[PET-MAD-S 1.6 (machine-learned potential)] cubic PdSe₂: average volume per atom = 20.5 Å3/atom [experiment: PdSe2 (Pbca): volume 21.20 Å³/atom (diffraction)]
[PET-OMat-S (machine-learned potential)] monoclinic Ni₃Sb₂Sn₂ (No. 12): average volume per atom = 18.4 Å3/atom
[PET-OMAD-S (machine-learned potential)] orthorhombic Al₃As₂GaSb₂ (No. 35): average volume per atom = 25.8 Å3/atom
[GFN1-xTB (tight binding)] monoclinic ordered Ge₀.₃₇₅Sn₀.₅Si₀.₁₂₅ (No. 8): average volume per atom = 29.2 Å3/atom
[PBE] chalcopyrite CuGaS₂ (No. 122): average volume per atom = 19.2 Å3/atom [experiment: volume 18.75 Å³/atom (diffraction)]
[SevenNet-0+D3(BJ) (machine-learned potential)] alpha-quartz O₂Si: average volume per atom = 12.6 Å3/atom [experiment: volume 12.55 Å³/atom (diffraction)]
[PBEsol] ilmenite-type LiNbO₃: average volume per atom = 11.0 Å3/atom [experiment: volume 11.26 Å³/atom (diffraction)]
[PBEsol] monoclinic C₅GePb₂Si₄ (No. 8): average volume per atom = 14.1 Å3/atom
[PBE] wurtzite AsGa (No. 186): average volume per atom = 24.0 Å3/atom [experiment: AsGa (F-43m): volume 22.59 Å³/atom (diffraction)]
[PET-OMat-S (machine-learned potential)] orthorhombic AlGeNa₃Se (No. 46): average volume per atom = 25.7 Å3/atom
[PBE] cubic CeS (No. 225): average volume per atom = 23.0 Å3/atom [experiment: volume 24.11 Å³/atom (diffraction)]
[PBE] orthorhombic MoO₃S₆W₂ (No. 65): average volume per atom = 23.1 Å3/atom
[PBE] RuRh (R-3m): average volume per atom = 13.9 Å3/atom
[PET-OMat-S (machine-learned potential)] rhombohedral Bi₂SnZn (No. 160): average volume per atom = 36.2 Å3/atom
[PBE] tetragonal InN₃Sc₂ (No. 139): average volume per atom = 12.2 Å3/atom
[PET-OMat-S (machine-learned potential)] trigonal Hg₃SeTe₂ (No. 156): average volume per atom = 34.9 Å3/atom